Computed values

## Pt2AgCu3 (space group Amm2, No. 38), (010) facet, d_slab = 5.5 Å
DFT (PBEsol) results
WF: 5.0 eV

## TiRuO4 (space group Cmmm, No. 65)
MACE-MPA-0 (machine-learned potential) results
cell volume per atom: 11 A^3/atom

## δ1-MoN
DFT (PBE) results
cell volume per atom: 10 A^3/atom
experiment: MoN (P63mc): volume 10.01 Å³/atom (diffraction)

## Li2CSe3 (space group P63/mcm), neutral Se interstitial, 36-atom cell, from the pure elements
DFT (PBE) results
remark: doubtful: a reported test of magnetic order or of stability may not show what is said of it
formation enthalpy: 0.6 eV

## In5AlP6 (space group Pm, No. 6), Cd replacing In (site 2 of 5), 1 out of 10
WC results
calculated largest spacing between adjacent energy levels near the Fermi level: 0.581 eV
calculated energy separation between the highest filled and lowest empty states: 0.000 eV

## ordered MgI1.25Br0.75 (space group Cm, No. 8), sheet, 1 monolayer
r2SCAN+D3(BJ) results
electron affinity: 2.4 eV

## InGa3As4 (space group P-43m), neutral As interstitial, 32-atom cell
DFT (PBEsol) results
remark: doubtful: the moment doesn't fit the electron count, so bands are partly filled on this k-mesh
calculated energy separation between the highest filled and lowest empty states: 0.000 eV

## ordered LaCl1.5Br1.5 (space group Pm, No. 6)
PET-OMat-S+D3(BJ) (machine-learned potential) results
G_Hill: 17.12 GPa
Young's modulus (Voigt–Reuss–Hill average): 43.79 GPa

## Ca3Zn3B2N6 (space group I4mm, No. 107)
DFT (PBE) results
DOS within ~0.4 eV of E_F: 0.100 states/eV per atom

## In2O3 (space group C2/m), (100) surface, 19.3 Å film
r2SCAN+D3(BJ) results
remark: doubtful: it includes the strain energy of another functional's geometry
specific surface energy: 0.9 J m⁻²

## Zr3Ti2VC6 (space group C2/m), (010) surface, 4.8 Å film
PET-OMAD-S (machine-learned potential) results
specific surface energy: 3.6 J m⁻²

## FeCoTe2 (space group Imm2, No. 44), (100) facet, d_slab = 5.9 Å
DFT (PBEsol) results
DOS within ~0.2 eV of E_F: 0.802 states/eV per atom
electron spin polarization in an energy window around E_F: -9.96 %
maximum spin magnetic moment on a single atom: 1.974 μB

## 3R-NbSe2, sheet, 4L
MS2 results
WF: 5.7 eV
experiment: NbSe2 (P63/mmc): work function 5.9 eV

## InGa2Sb2Bi (space group P3m1)
DFT (PBEsol) results
remark: doubtful
DOS within ~0.2 eV of E_F: 0.044 states/eV per atom

## CuAuTe (space group Cmcm), (010) surface, 4.4 Å film
DFT (LDA) results
calculated band gap: 0.0 eV

## TiO2(B) (space group C2/m), (001) surface, 19.0 Å film
DFT (PBE) results
specific surface energy: 0.4 J m⁻²
experiment: TiO2 (rutile, P42/mnm): mean surface energy 2.2 J/m² (surface enthalpy)